Calculated properties

Task: estimate the SevenNet-l3i5 (machine-learned potential) result for orthorhombic MoPd3Rh5 (Imm2, orthorhombic).
Answer: formation energy -0.07 eV/atom

Task: estimate the LDA+U result for tetragonal RbLi2CrO4 (I-42m, tetragonal) (AFM stacking of FM (001) layers).
Answer: net magnetic moment 0.00 μB/atom

Q: What does PBEsol+D3 give for monoclinic C10H16N2O3Se4 (C2/c, monoclinic) (remark: doubtful: it includes the strain energy of another functional's geometry)?
A: The formation energy is -0.15 eV/atom.

Q: What does GGA-PBEsol give for rhombohedral In2B2P3Sb (R3m, rhombohedral)?
A: The formation energy is 0.14 eV/atom.

Task: estimate the MACE-MPA-0 (machine-learned potential) result for orthorhombic MnCoB2 (Pmc21, orthorhombic) (under 6 GPa pressure).
Answer: shear modulus (Hill average) 157.3 GPa, Young's modulus (Hill average) 392.7 GPa, Poisson's ratio (Hill average) 0.248, longitudinal speed of sound in a polycrystal 8.014 km/s, transverse speed of sound in a polycrystal 4.640 km/s and elastic Debye temperature 776.6 K

Task: estimate the MS-PBEl result for monoclinic WHf2SSe5 (Cm, monoclinic).
Answer: theoretical band gap 0.00 eV

Q: What does r²SCAN give for LN-type ZnSnO3 (uniaxially strained by +2.4% along [1-100])?
A: The mean electron effective mass is 0.22 m_e.

Task: estimate the PET-OMat-S (machine-learned potential) result for MgCd2HgSe4 (P3m1).
Answer: lowest optical phonon at the zone centre (negative if imaginary) 24.70 cm⁻¹

Task: estimate the GGA-PBEsol result for CdZn2BiSb (P-3m1).
Answer: density of states within about 0.2 eV of the Fermi level 0.338 states/eV per atom

Task: estimate the r²SCAN result for tetragonal LiCu2SbS4 (I-42m, tetragonal).
Answer: formation energy -0.55 eV/atom

Task: estimate the MACE-MPA-0 (machine-learned potential) result for LaTaO4 (Pbca).
Answer: formation energy -3.41 eV/atom

Task: estimate the SevenNet-l3i5 (machine-learned potential) result for stannite Ag2ZnSiSe4 (I-42m, tetragonal).
Answer: volume 25.0 Å³/atom

Q: What does HSE give for orthorhombic MnBBiO (Pmc21, orthorhombic)?
A: The theoretical band gap is 0.00 eV.

Task: estimate the WC result for tetragonal Hg2TeS (P4/mmm, tetragonal).
Answer: density of states within about 0.2 eV of the Fermi level 0.494 states/eV per atom and mean Fermi velocity 6.587 10⁵ m/s

Task: estimate the MACE-MPA-0 (machine-learned potential) result for tetragonal NaLi2CrO4 (I-42m, tetragonal).
Answer: volume 11.8 Å³/atom

Q: What does HISS give for monoclinic C4H6N6O3 (C2/c, monoclinic) (+2.4% biaxial strain parallel to (001))?
A: The theoretical smallest direct gap is 4.152 eV.

Experimentally, CuInS2 (I-42d) has a formation enthalpy of -222 kJ/mol, or -0.574 eV per atom (give or take 0.034, from 902 to 1,110 K, by Knudsen-cell mass spectrometry).
Task: estimate the r²SCAN result for orthorhombic CuInS2 (Aem2, orthorhombic).
Answer: formation energy -0.61 eV/atom

Q: What does MACE-MPA-0 (machine-learned potential) give for trigonal In3Al2BP6 (P3m1, trigonal)?
A: The elastic constant C44 is 27.17 GPa, the Poisson's ratio (Hill average) is 0.341, the Vickers hardness (empirical estimate) is 4.244 GPa, the longitudinal speed of sound in a polycrystal is 5.600 km/s, the transverse speed of sound in a polycrystal is 2.750 km/s and the elastic Debye temperature is 327.4 K.

Q: What does GGA-PBEsol give for monoclinic AgAu3In (C2/c, monoclinic)?
A: The lowest optical phonon at the zone centre (negative if imaginary) is 37.79 cm⁻¹.

Task: estimate the LAK result for TiPtAl (P63/mmc).
Answer: theoretical band gap 0.00 eV

Task: estimate the rVV10 result for monoclinic Ta4ReTe10 (Cm, monoclinic).
Answer: volume 27.7 Å³/atom

Task: estimate the HSE result for tetragonal V3S (I-42m, tetragonal).
Answer: theoretical band gap 0.00 eV

Q: What does HSE give for MgAu2SiTe4 (I-42m)?
A: The volume is 30.5 Å³/atom.

Q: What does GGA-PBEsol give for CaWO4 (I41/a) (+4.5% shear strain between [110] and [001])?
A: The median energy of the optical transitions is 8.027 eV, the energy relative to the unstrained cell is 2.275 meV/atom and the shear stress is 1.237 GPa.